## Y<sub>2</sub>Al<sub>5</sub>BN<sub>8</sub> [P3m1]
GGA-PBE results
calculated lowest direct bandgap: 2.231 eV

## In<sub>2</sub>GaAs<sub>3</sub> [I-4m2]
r2SCAN0 results
calculated lowest direct bandgap: 1.044 eV

## In<sub>7</sub>P<sub>4</sub>As<sub>3</sub> [Cm]
PBE0 results
calculated lowest direct bandgap: 1.617 eV

## ordered SnS<sub>0.5</sub>Se<sub>0.5</sub>, ultrathin sheet
HSE results
calculated lowest direct bandgap: 1.468 eV

## SnS<sub>2</sub>, ultrathin sheet, biaxial strain ε<sub>∥</sub> = +0.75%
PW91 results
calculated lowest direct bandgap: 1.715 eV

## Mg<sub>5</sub>CdO<sub>6</sub> [Cm]
GGA-PBE results
calculated lowest direct bandgap: 2.380 eV

## ordered ZnS<sub>0.5</sub>Se<sub>0.5</sub> [P3m1], +1.5% (0001) biaxial strain
HSE06@PBE results
calculated lowest direct bandgap: 2.750 eV

## Y3CF5 [P-62m]
GGA-PBEsol results
calculated lowest direct bandgap: 1.316 eV

## B<sub>6</sub>N<sub>5</sub>P [R32], under 1 GPa pressure
GGA-PBEsol results
calculated lowest direct bandgap: 1.810 eV

## ScBa2TaO6 [Pmm2]
GGA-PBE results
remark: doubtful
calculated lowest direct bandgap: 1.590 eV
observed: ScBa2TaO6 (Fm-3m): band gap 4.66 eV (powder, diffuse reflectance)

## ordered In<sub>0.5</sub>Al<sub>0.5</sub>As<sub>0.5</sub>Sb<sub>0.25</sub>P<sub>0.25</sub> [Pm], -2% (100) biaxial strain
HSE results
calculated lowest direct bandgap: 1.058 eV

## PdBrCl [Cc]
HSE06@PBE results
calculated lowest direct bandgap: 2.423 eV